First-principles data

| crystal | space group | method | remark | result | experiment |
|---|---|---|---|---|---|
| ilmenite-type MgGeO3 | R-3 | PBEsol | without LO-TO splitting | top optical phonon 685 cm⁻¹ | highest zone-centre phonon = 722 cm⁻¹ (powder, Raman and infrared spectroscopy) |
| ordered Sc₀.₈₇₅Ga₀.₁₂₅N | P4/mmm | PBEsol | - | bulk modulus 212 GPa | - |